Crystal	Space group	Case	Method	Remark	Result	measured
Ga2In2STe3	No. 65	-	r²SCAN	-	volume 29.3 Å³ per atom	-
Lu2Ge2O5	P-3m1	-	PBEsol	-	hole mass (harmonic mean over directions) 1.570 m_e	-
Fe2Ga4Sc	No. 139	-	r²SCAN	-	density of states within about 0.2 eV of the Fermi level 0.395 states/eV per atom; spin polarisation near the Fermi level -26.92 %; largest spin moment on one atom 2.398 μB	-
PbMgZnSe3	P3m1	-	HSE06	-	computed band gap 1.80 eV	-
RbCuMnTe2	I-4m2	-	PBEsol+SOC	-	net magnetic moment 1.00 μB per atom	-
Ir6TiZr	No. 225	uniaxially strained by -1.6% along [001]	PBEsol	-	density of states within about 0.2 eV of the Fermi level 0.712 states/eV per atom; energy relative to the unstrained cell 3.327 meV/atom; uniaxial stress, positive in tension -4.709 GPa	-
C13H11Br2N2Sb	Cm	at 4 GPa	HSE06	-	computed band gap 2.76 eV	-
Ag2Al4CuNi	No. 156	-	HSE06	-	computed band gap 0.00 eV	-
Pb3Ge3Si2	R3m	on the lattice of Sn3Ge3Si2	EV93	-	density of states within about 0.2 eV of the Fermi level 0.264 states/eV per atom	-
BMg2N3Zn	No. 194	biaxially strained by -2.25% in the (0001) plane	PET-OMat-S (machine-learned potential)	-	volume 12.0 Å³ per atom	-
As2CoO6	No. 162	-	r²SCAN	-	lattice constant a 4.791 Å; lattice constant c 4.473 Å; density 5.692 g/cm³; mean distance to the nearest neighbour 1.867 Å	a = 4.78, c = 4.5 Å (PbSb2O6 type)
GeMn16Sn	No. 12	-	PBEsol	doubtful: the average over energy may be far from the value at the Fermi level itself, and can even change the other way	density of states within about 0.4 eV of the Fermi level 1.206 states/eV per atom	-
Ba2InSn	No. 8	uniaxially strained by -1.5% along [100]	PET-MAD-S 1.6 (machine-learned potential)	-	volume 45.6 Å³ per atom	-
GaO8Pb4Ta	No. 65	at 4 GPa	r²SCAN	-	mean electron effective mass 0.35 electron masses	-
rock-salt SnS	Fm-3m	-	r²SCAN	-	volume 24.4 Å³ per atom	volume = 24.39 Å³/atom (diffraction)
pyrite-type magnesium ditelluride	No. 205	-	PBEsol	doubtful	mean electronic relative permittivity 11.04; long-wavelength refractive index (mean over directions) 3.323	-